| Formula | Symmetry | experiment | Theory | Mean atomic volume [Å3/atom] |
|---|---|---|---|---|
| α-quartz silicon dioxide | P3₂21, No. 154 | volume = 12.56 Å³/atom (298 K, diffraction) | r2SCAN | 13 |
| CeSnOSe₂ | P4/nmm, No. 129 | - | r²SCAN+rVV10 | 22 |
| cubic calcium fluoride | - | volume = 13.58 Å³/atom (diffraction) | r2SCAN | 13 |
| La5O2NS4 | C2/m | - | r2SCAN | 22 |